How well do first-principles methods describe LaCuS2 (P21/c)?

### Volume
| source | value | notes |
|---|---|---|
| lab | 20.86 Å³/atom | diffraction |
| lab | 20.70 Å³/atom | diffraction |
| hybrid DFT (HSE06) | 20.77 Å³/atom | calculated |
| r2SCANh | 20.76 Å³/atom | calculated |
| DFT-PBE | 20.95 Å³/atom | calculated |
| DFT-PBEsol | 19.81 Å³/atom | calculated |
| PET-OMat-S+D3(BJ) (machine-learned potential) | 19.79 Å³/atom | calculated |
| r2SCAN+rVV10 | 20.43 Å³/atom | calculated |
| DFT (r2SCAN) | 20.75 Å³/atom | calculated |
| SevenNet-0 (machine-learned potential) | 20.81 Å³/atom | calculated |

### Density
| source | value | notes |
|---|---|---|
| lab | 5.29 g/cm³ | monoclinic, single crystal, directly measured density |
| lab | 5.3 g/cm³ | monoclinic, single crystal, X-ray density |
| DFT (r2SCAN) | 5.33 g/cm³ | calculated |
| DFT-PBEsol | 5.561 g/cm³ | calculated |
| DFT-PBE | 5.28 g/cm³ | calculated |
| r2SCANh | 5.33 g/cm³ | calculated |
| hybrid DFT (HSE06) | 5.33 g/cm³ | calculated |
| r2SCAN+rVV10 | 5.42 g/cm³ | calculated |